Calculated properties

formula	space group	theory	remark	result	lab value
LiCoAl2	#225	r²SCAN	-	elastic constant C44 115.2 GPa; Poisson's ratio (Hill average) 0.230; longitudinal speed of sound in a polycrystal 7.417 km/s; transverse speed of sound in a polycrystal 4.391 km/s; elastic Debye temperature 627.8 K	-
Li2Pd3SN8	R-3m	MACE-MPA-0 (machine-learned potential)	-	elastic constant C44 35.93 GPa	-
In3PAsSb	P3m1	GGA-PBEsol	doubtful	elastic constant C44 21.81 GPa; Poisson's ratio (Hill average) 0.321; Vickers hardness (empirical estimate) 3.236 GPa; longitudinal speed of sound in a polycrystal 3.877 km/s; transverse speed of sound in a polycrystal 1.992 km/s; elastic Debye temperature 215.4 K	-
ordered Sn0.2Si0.8C	#160	PET-OMat-S (machine-learned potential)	-	elastic constant C44 132.1 GPa; Poisson's ratio (Hill average) 0.170; Vickers hardness (empirical estimate) 22.75 GPa; longitudinal speed of sound in a polycrystal 9.540 km/s; transverse speed of sound in a polycrystal 6.014 km/s; elastic Debye temperature 870.4 K	-
YSn2Pb	P4/mmm	PET-OMat-S (machine-learned potential)	-	elastic constant C44 20.57 GPa; Poisson's ratio (Hill average) 0.356	-
Sr2TiPbO6	#123	SevenNet-l3i5 (machine-learned potential)	-	elastic constant C44 63.00 GPa	-
Co2NiAl6	P-3m1	SevenNet-0 (machine-learned potential)	-	elastic constant C44 45.13 GPa	-
LuNiFeO4	#160	PET-OMat-S (machine-learned potential)	-	elastic constant C44 67.21 GPa	-
SrCuGaP2	#119	PET-OMat-S (machine-learned potential)	-	elastic constant C44 12.98 GPa	-
In6AlAs4Sb3	#160	PET-OMat-S (machine-learned potential)	-	elastic constant C44 19.69 GPa; Poisson's ratio (Hill average) 0.283; Vickers hardness (empirical estimate) 3.316 GPa; longitudinal speed of sound in a polycrystal 3.744 km/s; transverse speed of sound in a polycrystal 2.060 km/s; elastic Debye temperature 216.1 K	-
InGa2Sb3	#186	GGA-PBE	-	elastic constant C44 19.47 GPa; Poisson's ratio (Hill average) 0.264; Vickers hardness (empirical estimate) 3.478 GPa; longitudinal speed of sound in a polycrystal 3.670 km/s; transverse speed of sound in a polycrystal 2.080 km/s; elastic Debye temperature 216.4 K	-
LiNiGa	P-62m	PET-OMat-S (machine-learned potential)	-	elastic constant C44 17.00 GPa; Poisson's ratio (Hill average) 0.329; longitudinal speed of sound in a polycrystal 4.670 km/s; transverse speed of sound in a polycrystal 2.357 km/s; elastic Debye temperature 336.1 K	-
LaHfN2	#123	PET-OMat-S (machine-learned potential)	-	elastic constant C44 104.9 GPa; Poisson's ratio (Hill average) 0.257; longitudinal speed of sound in a polycrystal 5.701 km/s; transverse speed of sound in a polycrystal 3.260 km/s; elastic Debye temperature 437.3 K	-
ordered AgGa0.25Al1.75	#160	MACE-MPA-0 (machine-learned potential)	-	elastic constant C44 13.94 GPa	-
Ru	Fm-3m	r²SCAN	-	elastic constant C44 267.1 GPa; Poisson's ratio (Hill average) 0.249; longitudinal speed of sound in a polycrystal 6.983 km/s; transverse speed of sound in a polycrystal 4.038 km/s; elastic Debye temperature 559.6 K	Ru (P63/mmc): longitudinal speed of sound 6.78 km/s (single crystal, 295 K); Ru (hcp, P63/mmc): Poisson's ratio 0.25, transverse speed of sound 3740 m/s; Ru (hexagonal, P63/mmc): Debye temperature 600 K
ordered Zr0.5Hf0.5O2	#119	MACE-MPA-0 (machine-learned potential)	-	elastic constant C44 19.99 GPa; Poisson's ratio (Hill average) 0.390; longitudinal speed of sound in a polycrystal 5.772 km/s; transverse speed of sound in a polycrystal 2.453 km/s; elastic Debye temperature 337.5 K	-